First-principles data

We ran DFT (r2SCAN) on pyrite-type PtSb2 (Pa-3) (-2.25% isotropic strain within the (001) plane) and found that its mean atomic volume is 22 A^3/atom. In the lab, unstrained PtSb2 (Pa-3) shows a volume of 22.28 Å³/atom (diffraction).
We ran HSE12s on Ga4CN2O (I-42m) and found that its mean atomic volume is 12 A^3/atom.
We ran r2SCAN+SOC on Nb4MoWC2N4 (Cm) and found that its mean atomic volume is 11 A^3/atom.
When Sr4Te3 (R-3m) is calculated with MS1, the mean atomic volume is 42 A^3/atom.
When antiperovskite Ca3SnO (Pm-3m) is calculated with hybrid DFT (HSE06), the mean atomic volume is 22 A^3/atom. When it is measured, the volume is 22.59 Å³/atom (diffraction).
When V4C2SSe (P-6m2) is calculated with vdW-DF2, the mean atomic volume is 13 A^3/atom.
When InAg2Sm (I4/mmm) is calculated with LDA+U, the mean atomic volume is 21 A^3/atom. When InAg2Sm (Fm-3m) is measured, the volume is 21.45 Å³/atom (diffraction).
We ran LAK on ScZnAsSe (R3m) and found that its mean atomic volume is 27 A^3/atom.
When Ga3Ba3Ge2SbO14 (P321) is calculated with DFT (PBEsol), the mean atomic volume is 14 A^3/atom.
We ran DFT (r2SCAN) on Zn4BeS4Te (R3m) (uniaxially strained by -2.4% along [11-20]) and found that its mean atomic volume is 20 A^3/atom.
When Au2TaScCa (I-4m2) is calculated with WC, the mean atomic volume is 22 A^3/atom.
When SrKI3 (Cmcm) (pressure: 8 GPa) is calculated with PET-MAD-S 1.6 (machine-learned potential), the mean atomic volume is 32 A^3/atom.
When cubic ZnO2 is calculated with PET-OMat-S+D3(BJ) (machine-learned potential), the mean atomic volume is 10 A^3/atom.
When MoTa3O6 (R3) is calculated with PET-OMat-S (machine-learned potential), the mean atomic volume is 12 A^3/atom.
When AlGa5InAs7 (R3m) is calculated with DFT (PBEsol), the mean atomic volume is 23 A^3/atom.
When CuZr4 (I4/mmm) is calculated with SG4, the mean atomic volume is 20 A^3/atom.
When Al2HfTi3C2 (P3m1) is calculated with WC, the mean atomic volume is 14 A^3/atom.
We ran DFT (r2SCAN) on A15 PtV3 (uniaxially strained by -0.75% along [110]) and found that its mean atomic volume is 14 A^3/atom. Experimentally, unstrained PtV3 (Pm-3n) has a volume of 13.89 Å³/atom (diffraction).
We ran DFT (r2SCAN) on LiNaH4O2BrI (Pm) and found that its mean atomic volume is 16 A^3/atom.
When ScPdCuZn (F-43m) is calculated with DFT (r2SCAN), the mean atomic volume is 15 A^3/atom.
We ran DFT (PBEsol) on AlK2H5 (P4/mmm) and found that its mean atomic volume is 15 A^3/atom.
We ran DFT (r2SCAN) on Sn2CdO5 (Cmcm) and found that its mean atomic volume is 14 A^3/atom.
When SnZn2SiN4 (I-4) is calculated with r2SCAN+D3(BJ), the mean atomic volume is 12 A^3/atom.
When SrSnP (P21/m) is calculated with vdW-DF2, the mean atomic volume is 31 A^3/atom.
We ran DFT (r2SCAN) on Ru3Pt (Pm-3m) and found that its mean atomic volume is 14 A^3/atom.
We ran TPSS on SnIn2S (I-42d) and found that its mean atomic volume is 32 A^3/atom.
We ran DFT (PBEsol) on AgInI4 (I-4) (at 3 GPa) and found that its mean atomic volume is 33 A^3/atom.
When AlBNP (P3m1) (pressure: 5 GPa) is calculated with PET-MAD-S 1.6+D3(BJ) (machine-learned potential), the mean atomic volume is 11 A^3/atom.
When Ni5As (Cmmm) is calculated with MACE-MPA-0 (machine-learned potential), the mean atomic volume is 11 A^3/atom.
When Ga2Al2GeSb2Te (C2) is calculated with MS0, the mean atomic volume is 28 A^3/atom.
When FeInB2O6 (R-3) (uniaxially strained by -2% along [11-20]) is calculated with DFT (PBEsol) (remark: not the ground state), the mean atomic volume is 10 A^3/atom.
When wurtzite BeO (P63mc) is calculated with hybrid DFT (HSE06), the mean atomic volume is 7 A^3/atom. When BeO (P63mc) is measured, the volume is 6.90 Å³/atom (diffraction).